Computed values

SevenNet-l3i5 (machine-learned potential) run on Mg2Cd3Hg3O8 in Pm finished: K_0 = 89 GPa
DFT-PBEsol run on La2ScAlO6 in P4/mmm finished: K_0 = 187 GPa
EAM (force field) run on fct iron platinum finished: K_0 = 214 GPa [experimental value: FePt (L1_0 tetragonal, P4/mmm): bulk modulus 231 GPa (300 K, high-pressure synchrotron powder XRD)]
PET-MAD-S 1.6+D3(BJ) (machine-learned potential) run on Y4As2Se3 in P-6m2 finished: K_0 = 64 GPa
MACE-MPA-0 (machine-learned potential) run on FeIr3Ni3Ge in P4mm (remark: not the ground state) finished: K_0 = 229 GPa
DFT-PBEsol run on titanium orthosilicate (TiSiO4) in F-43m, on the lattice of SnSiO4 finished: K_0 = 81 GPa
MACE-MPA-0 (machine-learned potential) run on Ti6IrAg in Pm-3 finished: K_0 = 141 GPa
MACE-MPA-0 (machine-learned potential) run on In2Al2O3S3 in R3 finished: K_0 = 87 GPa
SevenNet-0 (machine-learned potential) run on In6N5P in Cm finished: K_0 = 100 GPa
DFT-PBEsol run on InGaNSb in Pmm2 finished: K_0 = 76 GPa
PET-OMat-S (machine-learned potential) run on cobalt mononitride (CoN) in F-43m finished: K_0 = 240 GPa
DFT-PBE run on yttrium tribromide (YBr3) in Pm-3m finished: K_0 = 29 GPa
DFT-PBE run on silver subfluoride (Ag2F) finished: K_0 = 80 GPa
PW91 run on Li2In in Cmcm finished: K_0 = 29 GPa
PET-MAD-S 1.6 (machine-learned potential) run on Na2CdSi in F-43m finished: K_0 = 39 GPa
PET-OMat-S (machine-learned potential) run on ordered Mg0.5Hg0.5Te0.25Se0.75 in R3m finished: K_0 = 40 GPa
SevenNet-l3i5 (machine-learned potential) run on Sr2SbCl in P4/mmm finished: K_0 = 26 GPa
DFT-PBEsol run on ScAgSTe in Pmm2 finished: K_0 = 54 GPa
EAM (force field) run on Pt2NiCu3 in P-3m1 finished: K_0 = 156 GPa
PET-OMat-S (machine-learned potential) run on CuCo2Ni in R-3m finished: K_0 = 186 GPa
MACE-MPA-0 (machine-learned potential) run on TiFe3B4 in Pm finished: K_0 = 221 GPa
PET-OMat-S (machine-learned potential) run on GdCuAl in P63/mmc finished: K_0 = 68 GPa
PET-MAD-S 1.6 (machine-learned potential) run on ordered Al0.25Ga0.75Bi in P-43m finished: K_0 = 41 GPa
DFT (LDA) run on manganese monotelluride (MnTe) in Fm-3m (remark: not the ground state) finished: K_0 = 56 GPa [experimental value: MnTe (P63/mmc): bulk modulus 54 GPa]